First-principles data

TaMnGa intermetallic (I4mm, No. 107) was studied in GGA-PBEsol, where its atomic volume equals 14.1 Å³/atom.

Mn2SnGe (I4mm) (+3% biaxial strain in the (001) plane) was studied in GGA-PBEsol, where its atomic volume equals 15.3 Å³/atom.

PdSnSe4 (P21/c) was studied in SCAN+rVV10, where its atomic volume equals 23.9 Å³/atom.

Pt₂CuAl intermetallic (P2/m, No. 10) (+1% uniaxial strain along [001]) was studied in GGA-PBEsol, where its atomic volume equals 14.0 Å³/atom.

Within GGA-PBEsol, Ta₂Co intermetallic (I4/mcm, No. 140) (-1% biaxial strain in the (110) plane) is found to have an atomic volume of 14.9 Å³/atom. Measurements on unstrained Ta2Co (I4/mcm) find a volume of 15.49 Å³/atom (diffraction).

Within PBE+U, Cs2CuVO4 (Cmc21) is found to have an atomic volume of 21.1 Å³/atom.

LiAg₂PS₄ (I4̄2m, No. 121) was studied in PET-OMat-S (machine-learned potential), where its atomic volume equals 21.6 Å³/atom.

Within MACE-MPA-0 (machine-learned potential), SrSbS4 (P-1) (-1.5% biaxial strain in the (001) plane) is found to have an atomic volume of 26.4 Å³/atom.